DFT results

formula & symmetry & case & theory & remark & formation energy [eV/atom] & experiment \\
\hline
tetragonal mercury telluride HgTe & P4$_{2}$/mnm, #136 & - & PET-OMat-S (machine-learned potential) & - & -0.13 & HgTe (F-43m): formation enthalpy -7.6 kcal/mol (298 K) \\
orthorhombic Y$_{2}$Cu$_{2}$Cd intermetallic & Immm, #71 & - & PET-OMat-S (machine-learned potential) & - & -0.29 & - \\
trigonal RuPt$_{6}$Ag$_{3}$ intermetallic & P3m1, #156 & - & MACE-MPA-0 (machine-learned potential) & - & 0.03 & - \\
Ni4PtAl3 & P4/mmm & - & HSE06 & doubtful: it includes the strain energy of another functional's geometry & -0.67 & - \\
TiMoTaSe6 & P3m1 & - & BEEF-vdW & - & -0.73 & - \\
monoclinic C$_{5}$H$_{8}$NO$_{3}$PSe & P2$_{1}$/c, #14 & - & rVV10 & - & -0.56 & - \\
Zr6RuIn2 & P-62m & - & LDA & - & -0.34 & - \\
orthorhombic BeHg$_{3}$STe$_{3}$ & Amm2, #38 & - & PBEsol & - & -0.18 & - \\
ScGeSe3 & Cmc21 & - & rev-vdW-DF2 & - & -0.93 & - \\
rhombohedral Sc$_{4}$CoZnAlGa & R3m, #160 & - & PET-OMat-S (machine-learned potential) & - & -0.45 & - \\
tetragonal SrAg$_{4}$ intermetallic & I4/mmm, #139 & - & r2SCAN & - & -0.14 & - \\
tetragonal Hf$_{2}$Rh$_{3}$ intermetallic & I4/mmm, #139 & - & PBEsol & - & -0.79 & - \\
monoclinic BiSeI & P2$_{1}$/m, #11 & - & LAK & doubtful: it includes the strain energy of another functional's geometry & -0.52 & BiSeI (Pnma): formation enthalpy -102.7 kJ/mol (powder, 298 K, EMF of concentration cells) \\
trigonal Al$_{3}$As$_{2}$Sb & P-3m1, #164 & - & r2SCAN & - & -0.17 & - \\
orthorhombic AuSn intermetallic & Immm, #71 & - & RPA@r2SCAN & doubtful: it includes the strain energy of another functional's geometry & -0.06 & AuSn (P63/mmc): formation enthalpy -30.5 kJ/mol (at 273 K, by metal solution calorimetry) \\
Cs2Na2HfSe4 & C222 & - & AM05 & - & -1.35 & - \\
orthorhombic Nb$_{4}$MnRu intermetallic & Pmmn, #59 & - & r2SCAN-L & doubtful: it includes the strain energy of another functional's geometry & -0.13 & - \\
trigonal Hf$_{2}$MoSiC$_{4}$ & P3m1, #156 & - & RPA@r2SCAN & - & 0.05 & - \\
tetragonal Al$_{3}$PAs$_{2}$ & I-4m2, #119 & - & r2SCAN & - & -0.67 & - \\
rhombohedral CO$_{2}$ & R-3c, #167 & - & PBEsol & doubtful: it includes the strain energy of another functional's geometry & -1.25 & - \\
hexagonal LaNi intermetallic & P6$_{3}$/mmc, #194 & - & MACE-MPA-0 (machine-learned potential) & - & -0.30 & LaNi (Cmcm): formation enthalpy -49.6 kJ/mol (298 K, high temperature calorimetry) \\
orthorhombic hafnium iron boride HfFe$_{5}$B$_{2}$ & Immm, #71 & - & r2SCAN & - & -0.29 & - \\
tetragonal calcium zirconium nitride CaZrN$_{2}$ & I-42d, #122 & - & LDA & doubtful: it includes the strain energy of another functional's geometry & -1.61 & - \\
MnNi2Al4 & R-3m & - & LDA & doubtful: it includes the strain energy of another functional's geometry & -0.51 & - \\
Pb3HgZnS5 & R3m & - & SevenNet-0 (machine-learned potential) & - & -0.40 & - \\
rhombohedral magnesium scandium hafnium oxide MgSc$_{2}$HfO$_{6}$ & R-3, #148 & - & HSE06 & - & -3.48 & - \\
monoclinic Rb$_{2}$GeBr$_{3}$Cl$_{2}$I & Cm, #8 & Cm site ordering, fraction of unlike pairs = 50% & r2SCAN & doubtful: it includes the strain energy of another functional's geometry & -1.38 & - \\
rhombohedral chromium titanium niobium nitride CrTi$_{2}$NbN$_{4}$ & R3m, #160 & - & r2SCAN & - & -1.47 & - \\
tetragonal ordered PbS$_{0.25}$Se$_{0.5}$Te$_{0.25}$ & I-42m, #121 & - & LDA & - & -0.20 & - \\
rhombohedral La$_{4}$Ag$_{2}$CdGa intermetallic & R-3m, #166 & - & PET-OMat-S (machine-learned potential) & - & -0.37 & - \\
tetragonal cadmium indium nitride CdInN & P4/nmm, #129 & - & PET-MAD-S 1.6 (machine-learned potential) & doubtful: it includes the strain energy of another functional's geometry & 0.36 & - \\
trigonal rubidium lithium hafnium fluoride RbLiHfF$_{6}$ & P312, #149 & - & PET-MAD-S 1.6 (machine-learned potential) & - & -3.70 & - \\